Computed values

Calculations on Ca2ZrMnO6 in Fm-3m (on the lattice of Sr2ZrMnO6) with SCAN yield a net magnetization of 0.30 μB per atom.
With PBEsol+SOC, we obtain for FeCuZn<sub>6</sub> in P4/mmm (remark: not the ground state) a net magnetization of 0.23 μB per atom.
Calculations on NiCoS<sub>2</sub> in R-3m with DFT (r2SCAN) yield a net magnetization of 0.20 μB per atom.
Calculations on cubic perovskite SrRuO<sub>3</sub> with TM yield a net magnetization of 0.41 μB per atom. In experiments on SrRuO3 (orthorhombic distorted perovskite (GdFeO3 type), Pnma), the saturation moment per atom is 0.28 μB (high-field magnetization).
Calculations on MnCoAl4 in P4/mmm with DFT (LDA) yield a net magnetization of 0.20 μB per atom.
Calculations on Fe2CoIr6 in P-31m (+4.5% biaxial strain in the (0001) plane) with optB88-vdW yield a net magnetization of 0.82 μB per atom.
With PBEsol+SOC, we obtain for ZrPtCoAl in F-43m (remark: not the ground state) a net magnetization of 0.37 μB per atom.
With HSE03, we obtain for IrCo2Al2Ga in I4/mmm a net magnetization of 0.25 μB per atom.
Calculations on Hf<sub>2</sub>VRu in P4/mmm with rSCAN (remark: not the ground state) yield a net magnetization of 0.70 μB per atom.
Calculations on LaMn<sub>2</sub>Ge<sub>2</sub> in Fmmm with MS-PBEl yield a net magnetization of 1.55 μB per atom. Experimentally, LaMn2Ge2 (I4/mmm) has a saturation moment per atom of 0.62 μB (single crystal, 0 K, magnetization).
Calculations on MnAl in Cmcm with WC yield a net magnetization of 1.29 μB per atom.
With DFT (LDA), we obtain for ordered MnS<sub>0.75</sub>Se<sub>0.25</sub> in Cm (remark: not the ground state) a net magnetization of 2.40 μB per atom.
Calculations on W2CoIr3 in R-3m (on the lattice of Nb2CoIr3) with PBEsol+SOC yield a net magnetization of 0.20 μB per atom.
Calculations on Ni<sub>3</sub>Rh in Pm-3m with hybrid DFT (HSE06) yield a net magnetization of 1.04 μB per atom.
With OFR2, we obtain for NiPt5Co2 in I4/mmm a net magnetization of 0.80 μB per atom.
Calculations on CoPtSi in F-43m (on the lattice of IrPtSi) with DFT (PBEsol) yield a net magnetization of 0.00 μB per atom.